First-principles data

DFT-LDA run on AlNiCo2 (I4/mmm, tetragonal), (100) surface plane, slab thickness = 7.0 Å finished: density of states within about 0.2 eV of the Fermi level = 1.345 states/eV per atom, spin polarisation near the Fermi level = -68.34 %, largest spin moment on one atom = 1.362 μB
MACE-MPA-0 (machine-learned potential) run on LaNiC2 (Amm2) finished: volume = 14 Å³ per atom
DFT (PBEsol) run on TiHfO4 (I41/a, tetragonal) (remark: doubtful) finished: static permittivity = 31 [lab value: TiHfO4 (alloy, Pbcn): static permittivity 33 (293 K, dielectric measurement at 1 kHz)]
DFT (PBE) run on SiGe (P-3m1, trigonal), Sb dopant on a Si site, 1/18 substitution finished: lattice constant a = 3.981 Å, lattice constant c = 6.543 Å, mean distance from the doped site to its 4 nearest neighbours = 2.636 Å, change in volume per atom = 1.770 %
SCAN run on Sr2ZnN2 (Fmmm) finished: volume = 19 Å³ per atom [lab value: Sr2ZnN2 (I4/mmm): volume 19.24 Å³/atom (diffraction)]
r2SCAN meta-GGA run on Ga5Pd (I4/mcm, tetragonal), Zn dopant on a Ga site (2-fold site), 1/20 substitution finished: density of states within about 0.4 eV of the Fermi level = 0.234 states/eV per atom
SevenNet-0 (machine-learned potential) run on RuRhAl2 (P4/mmm) finished: energy of formation = -0.9 eV per atom
HSE06 hybrid DFT run on CaCN2 (R-3m), neutral Ca interstitial, 32-atom cell finished: calculated widest gap near the Fermi level = 1.996 eV, calculated gap between filled and empty levels = 1.423 eV
DFT (PBE) run on TaC, film with its surfaces parallel to the (001) planes, t ≈ 9 Å, outermost Ta atoms replaced with Hf finished: work function = 3.1 eV
DFT (PBE) run on HfMoN2 (P-6m2), (11-20) surface, 5.4 Å film finished: density of states within about 0.2 eV of the Fermi level = 0.238 states/eV per atom
HSE06 hybrid DFT run on BN (P-6m2, hexagonal) finished: calculated band gap = 5.7 eV [lab value: optical gap 6.04 eV (deep-UV cryogenic micro-photoluminescence of the exciton)]
DFT (PBEsol) run on Si3As3N (P63/m, hexagonal), (0001) surface plane, slab thickness = 3.8 Å finished: surface energy = 0.1 J/m²